First-principles data

formula & symmetry & system & method & V/N [Å^3/atom] & measured \\
\hline
CuSiP2 & Ima2, #46 & - & MACE-MPA-0 (machine-learned potential) & 18.0 & - \\
lead telluride (PbTe) & P6_3/mmc, #194 & +1% uniaxial strain along [0001] & WC & 33.8 & unstrained PbTe (Fm-3m): volume 33.61 Å³/atom (298 K, diffraction) \\